Simulation summary

scheelite-type BaWO4 in I41/a, #88; PET-MAD-S 1.6 (machine-learned potential); V/N 16.8 Å³ per atom
scandium indium gallium nitride Sc2In2Ga3N7 in R3m, #160; GGA-PBEsol; V/N 10.8 Å³ per atom
titanium zinc silicide TiZn2Si in P4/mmm, #123, (001)-plane biaxial strain: -1%; GGA-PBEsol; V/N 13.6 Å³ per atom
Zr-Mo compound Zr3Mo in Immm, #71; HSE; V/N 21.1 Å³ per atom
spinel MgV2O4 in Fd-3m, #227, ε_[001] = -1.6%, uniaxial; GGA-PBEsol (remark: not the ground state); V/N 10.4 Å³ per atom; vs measured: unstrained MgV2O4 (Fd-3m): volume = 10.66 Å³/atom (diffraction)
Y-Ag-Au-In compound Y2Ag3AuIn2 in P-4m2, #115; TM; V/N 20.5 Å³ per atom
rubidium calcium tantalum oxide RbCa2TaO5 in Immm, #71; GGA-PBEsol; V/N 14.4 Å³ per atom
ordered In0.5Al0.5Sb in R3m, #160, (0001)-plane biaxial strain: +1.5%; PET-OMAD-S (machine-learned potential); V/N 32.4 Å³ per atom
HfZrCS in R3m, #160; HSE; V/N 15.0 Å³ per atom
Mg2SSe in I-42d; r2SCAN+D4; V/N 24.2 Å³ per atom
ZrP2O6F2 in P-3m1, #164, (0001)-plane biaxial strain: +3%; rVV10; V/N 13.7 Å³ per atom
Ta4C2SiGe in P-6m2; TM; V/N 13.8 Å³ per atom